compound	symmetry	case	theory	remark	result	lab value
AlMoO4	Cmmm	lattice parameters set to MoInO4 values	LDA	-	net magnetic moment μ 0.15 μB per atom	-
YAlO2S	P4mm	-	PBEsol	-	lowest optical-branch frequency at the BZ center (negative for an imaginary mode) 206.2 cm-1; average high-frequency dielectric constant 4.668; n_avg (long-wavelength limit, mean over directions) 2.160; linear birefringence (e-ray index minus o-ray index) -0.013	-
SnSr2	Fm-3m	-	r2SCANh	-	computed band gap 1.09 eV	-
In3Al2As3Sb2	R3m	+3% biaxial strain in the (10-10) plane	r2SCAN+SOC	-	E_strained − E_unstrained 16.70 meV/atom; mean biaxial stress (tension positive) 3.006 GPa	-
Er2ScInO	P4/mmm	-	SevenNet-l3i5 (machine-learned potential)	without LO-TO splitting	highest optical phonon frequency at Γ 301 cm-1	-
GaIn2As3	Imm2	-	r2SCAN	-	lowest optical-branch frequency at the BZ center (negative for an imaginary mode) 55.67 cm-1; average lattice thermal conductivity at 300 K 17.17 W/m·K; average κ_L at 300 K (isotopically pure) 17.23 W/m·K	-
Ag2InSn3	Fmm2	-	r2SCAN	doubtful	excess enthalpy over a mechanical mixture of I4/mcm AgIn2 and I4/mcm AgSn2 -2.143 meV/atom	-
WY6O12	R-3	(11-20)-plane biaxial strain: -3%	r2SCAN	-	average volume per atom 13.1 Å3/atom	unstrained WY6O12 (R-3): volume = 13.48 Å³/atom (diffraction)